half-Heusler TiCoSn: calculated and measured properties

Lattice constant a: calculated: r²SCAN+D3 5.902 Å; r2SCAN 5.933 Å; r²SCAN+D4 5.916 Å; AM05 5.868 Å; HSE06+D3 5.862 Å; HSE06 6.002 Å; optB86b-vdW 5.904 Å; BEEF-vdW 5.975 Å; PBE 5.953 Å; revPBE+D3 5.858 Å; LAK 6.079 Å; PBE0 5.995 Å; PBEsol 5.872 Å; LDA 5.813 Å | lab: 5.997 Å (C1_b half-Heusler, 298 K)
Volume: calculated: r2SCAN 17.41 Å³/atom; HSE06 18.02 Å³/atom; HSEsol 17.19 Å³/atom; PBE+D3 16.98 Å³/atom; r²SCAN+D3 17.13 Å³/atom; optB88-vdW 17.43 Å³/atom; PBEsol 16.87 Å³/atom; LAK 18.72 Å³/atom; revPBE 17.9 Å³/atom; HSE06+D3 16.79 Å³/atom; PBE0 17.95 Å³/atom; r²SCAN+rVV10 17.22 Å³/atom; RPBE 18.02 Å³/atom; LDA 16.37 Å³/atom | lab: 18.08 Å³/atom (diffraction); 17.97 Å³/atom (diffraction)
Net moment: calculated: vdW-DF2 0.28 μB/atom; vdW-DF3-opt2 0 μB/atom; HSE06 0.313 μB/atom; BEEF-vdW 0.303 μB/atom; r2SCAN 0 μB/atom; PBE0 0.333 μB/atom; PBE 0.27 μB/atom; r²SCAN+D3 0.18 μB/atom; PBE+D3 0.257 μB/atom; LDA 0 μB/atom; AM05 0 μB/atom; optB86b-vdW 0 μB/atom; BLYP 0.26 μB/atom; PBEsol 0 μB/atom | lab: 0.119 μB (saturation moment per atom, C1_b half-Heusler)